[r²SCAN] disilicon dinitride oxide (Si₂N₂O) (space group Cmc2₁), (110) surface, d_slab = 14.1 Å: ionisation energy = 6.92 eV
[PBE+D3(BJ)] Sb4Se3Te3 (space group Cm), sheet, 2 layers (remark: doubtful): ionisation energy = 4.63 eV
[HSE06@PBE] ZrO2 (space group Pca21), (100) surface, 5.3 Å film (remark: doubtful: the cells may differ in a second way, such as a distortion that only some of them made, so their differences needn't come from the stated change): ionisation energy = 8.51 eV
[r²SCAN] InGaAl₂P₄ (space group R3m), (11-20) surface, d_slab = 3.9 Å: ionisation energy = 6.01 eV
[HSE06@PBE] wulfenite (PbMoO4) (space group I41/a), (001) surface, 12.3 Å film: ionisation energy = 8.10 eV
[HSEsol] Pb₅S₃SeTe (space group R3m), (11-20) surface, d_slab = 6.4 Å: ionisation energy = 4.82 eV
[PBEsol] HgZnSSe (space group P3m1), (11-20) surface, 6.0 Å film: ionisation energy = 5.80 eV
[HSE06+D3(BJ)] wurtzite cadmium(II) selenide (space group P6₃mc), (10-10) surface, d_slab = 3.8 Å: ionisation energy = 6.19 eV; vs experimental value: CdSe (P63mc): ionisation energy 6.62 eV (photoemission)
[WC] Cd₂HgTe₃ (space group I-4m2), (100) surface, d_slab = 9.4 Å: ionisation energy = 5.20 eV
[r²SCAN] beta-plumbous oxide (space group Pbcm), nanosheet, 1-layer-thick film: ionisation energy = 4.96 eV
[PBEsol] lanthanum orthoantimonate (LaSbO₄) (space group Pbcn), (010) surface, d_slab = 19.4 Å: ionisation energy = 5.32 eV
[vdW-DF] GaAlO₃ (space group R3c), (11-20) surface, d_slab = 9.8 Å: ionisation energy = 7.19 eV
[HSEsol] SnSb₂Te₄ (space group R-3m), nanosheet, N = 2 layers: ionisation energy = 4.94 eV
[HSE06@PBE] 2H-plumbous iodide (space group P-3m1), nanosheet, N = 2 layers: ionisation energy = 6.68 eV
[PBEsol] SrBiSbO₆ (space group P312), (11-20) surface, d_slab = 10.9 Å: ionisation energy = 7.06 eV
[r²SCAN] Sr2HfZrO6 (space group I4/m), (100) surface, 11.6 Å film: ionisation energy = 6.18 eV
[PBEsol] GaAlN₂ (space group R3m), (11-20) surface, d_slab = 6.3 Å: ionisation energy = 5.81 eV
[LDA] ferroelectric orthorhombic hafnium(IV) oxide, (100) surface, d_slab = 10.4 Å (remark: doubtful: a label or description may not fit the structure that was computed): ionisation energy = 7.49 eV
[LDA] GaAl2PAs2 (space group Imm2), (100) surface, 8.0 Å film: ionisation energy = 5.46 eV
[r²SCAN+rVV10] Al2CO (space group P-6m2), (11-20) surface, 5.2 Å film: ionisation energy = 5.00 eV
[PW91] HfPtS₄ (space group P2/m), nanosheet, 1-layer-thick film (remark: doubtful: the cell's symmetry or starting geometry may have kept it from a lower structure): ionisation energy = 6.14 eV
[HSE06@PBE] 4H-stannic selenide (space group P6₃mc), nanosheet, N = 3 layers (remark: doubtful): ionisation energy = 6.29 eV
[HSE06@PBE] alpha-magnesium dihydride, (001) surface, d_slab = 9.0 Å: ionisation energy = 6.23 eV
[PW91] Sc2Se3 (space group Pnma), (010) surface, 3.8 Å film: ionisation energy = 6.20 eV
[PBE+D3(BJ)] In₄Te₂SeS (space group Cm), nanosheet, 1-layer-thick film (remark: doubtful): ionisation energy = 5.17 eV
[WC] Bi₂Sb₂Se₃Te₃, nanosheet (remark: doubtful): ionisation energy = 5.61 eV
[SCAN] Sb2Se3 (space group Pnma), sheet, 2 layers: ionisation energy = 5.12 eV; vs experimental value: Sb2Se3 (orthorhombic, Pbnm setting, Pnma): ionisation energy 5.13 eV ((100) face, XPS valence band edge and secondary electron cut-off)
[PBE] indium mononitride (InN) (space group F-43m), (110) surface, d_slab = 8.9 Å: ionisation energy = 5.19 eV
[PBE] wurtzite tin monocarbide, (11-20) surface, H-terminated 8.9 Å slab: ionisation energy = 4.65 eV
[PBE] hafnium titanate (HfTiO₄) (space group I4₁/amd), (110) surface, d_slab = 9.6 Å: ionisation energy = 7.47 eV
[PBEsol] rutile (titanium(IV) oxide), (100) surface, d_slab = 11.5 Å: ionisation energy = 7.65 eV; vs experimental value: TiO2 (P42/mnm): ionisation energy 8.2 eV ((110) face)
[revPBE] alpha-cristobalite germanium(IV) oxide (space group P4₁2₁2), (001) surface, d_slab = 9.1 Å: ionisation energy = 7.71 eV